compound; space group; system; theory; remark; result; expt.
(100) ordered Mg₀.₇₅Zn₀.₂₅O surface; Imm2; t_film = 3.5 Å; HSE06; -; calculated E_gap 3.8 eV; -
Sn₂Si₅C; Pm; B_C, 1 out of 4; r2SCAN; -; density of states N(E) averaged over approximately E_F ± 0.4 eV 0.169 states/eV per atom; -
orthorhombic PtSi; -; Mg_Pt, 1 out of 16; r2SCAN; -; density of states N(E) averaged over approximately E_F ± 0.4 eV 0.247 states/eV per atom; -
scrutinyite (PbO₂); -; (010)-oriented surface, t_film = 5.9 Å; HSE12s; doubtful: it includes the strain energy of another functional's geometry; specific surface energy 1.0 J/m2; -
ordered Sn₀.₁₂₅Ge₀.₈₇₅; C2/m; Geᵢ×, 32-atom cell, Ge-rich growth conditions; r2SCAN; -; E_f 3.6 eV; -
chromium manganese silicide CrMn₂Si; Fm3̄m; -; HSE06; -; density of states N(E) averaged over approximately E_F ± 0.4 eV 0.268 states/eV per atom; -
AlSiP3; Pnma; (001) surface, 9.1 Å film; WC; -; valence band maximum below the vacuum level 5.1 eV; -
ordered Ge₀.₉₃₇₅Si₀.₀₆₂₅; Cm; V_Si×, 64-atom cell, Ge-rich growth conditions; HSE06; doubtful: it includes the strain energy of another functional's geometry; E_f 3.5 eV; -
(001) β-KBH₄ surface; -; t_film = 13.0 Å; PBEsol+D3(BJ); -; calculated E_gap 5.9 eV; -
Rb2NiH4; I4/mmm; -; GAM; -; "Hill-averaged shear modulus G_H 6.91 GPa; VRH-averaged elastic modulus E 17.86 GPa; second-order elastic constant C11 22.71 GPa; second-order elastic constant C12 10.20 GPa; second-order elastic constant C13 8.67 GPa"; -
scandium indium gallium nitride Sc₂In₃GaN₆; C2/m; In_Sc×, 36-site supercell; r2SCAN; -; mean radial displacement of the defect's first coordination shell (positive outward) 0.035 Å; -
rubidium lithium zinc telluride RbLiZnTe₂; I4̄m2; -; r2SCAN; doubtful; direction-averaged hole mass m_h (harmonic mean) 0.525 m₀; -
iron nickel titanium oxide FeNiTi₂O₆; R3; -; r2SCAN+rVV10; -; net magnetic moment μ 0.6 μ_B/atom; -
alpha-CuGaO₂; -; Ag_Cu, dopant: Ag, 14.3%; SG4; -; "calculated max. energy gap near E_F 0.847 eV; calculated ε(lowest unoccupied) − ε(highest occupied) 0.847 eV"; undoped CuGaO2 (R-3m): band gap = 2.55 eV (powder, optical absorption)
AgTl2AsSe4; P1; neutral As-on-Se antisite (site 3 of 4), 32-atom cell; HSE06; -; "calculated max. energy gap near E_F 0.774 eV; calculated ε(lowest unoccupied) − ε(highest occupied) 0.453 eV; net μ_spin per cell 1 μ_B; largest atomic spin magnetic moment 0.237 μ_B"; -
NbRh2Zn; I4/mmm; (100) surface, 4.0 Å film; r2SCAN; -; "mean NN distance 2.600 Å; film thickness measured between the outermost atomic centers 2.468 Å; minimum interatomic distance 2.556 Å"; -
WPd5Pt3; Imm2; -; LDA; -; density of states N(E) averaged over approximately E_F ± 0.4 eV 0.846 states/eV per atom; -
Ti-Mo-Pd compound Ti₂MoPd; Fm3̄m; (110)-oriented surface, t_film = 11.0 Å; HSE12s; -; density of states N(E) averaged over approximately E_F ± 0.2 eV 0.546 states/eV per atom; -
Ti2CrCN2; Immm; -; HSE06; -; "density of states N(E) averaged over approximately E_F ± 0.4 eV 0.166 states/eV per atom; spin polarization ratio near the Fermi energy -38.55 %; largest atomic spin magnetic moment 2.457 μ_B"; -
CsZn₄P₂As; P4/mmm; -; DD-RSH-CAM; -; "calculated max. energy gap near E_F 1.232 eV; calculated ε(lowest unoccupied) − ε(highest occupied) 1.232 eV"; -
SrMg2Sb2O8; P-3; -; HSE06; -; "a-axis length 5.683 Å; unit cell dimension c 8.067 Å; density ρ 3.737 g cm⁻³; mean NN distance 1.923 Å; mean interatomic distance between magnesium and its 4 nearest neighbouring atoms 1.945 Å"; -
manganese iron germanide Mn₄FeGe₃; P3̄1m; Fe_Ge×, 32-site supercell; PBEsol; -; "density of states N(E) averaged over approximately E_F ± 0.4 eV 0.784 states/eV per atom; spin polarization ratio near the Fermi energy -20.27 %; net μ_spin per cell 52.48 μ_B; largest atomic spin magnetic moment 3.134 μ_B"; -
CaAu8Al4; C2/m; -; r2SCAN+D3(BJ)-ATM; -; density of states N(E) averaged over approximately E_F ± 0.4 eV 0.296 states/eV per atom; -
titanium molybdenum vanadium sulfide TiMo₂VS₈; P3m1; Sc_Mo (site 1 of 2), 1 out of 6; rVV10; -; "density of states N(E) averaged over approximately E_F ± 0.4 eV 0.387 states/eV per atom; spin polarization ratio near the Fermi energy -12.53 %; net μ_spin per cell 2.575 μ_B; largest atomic spin magnetic moment 0.837 μ_B"; -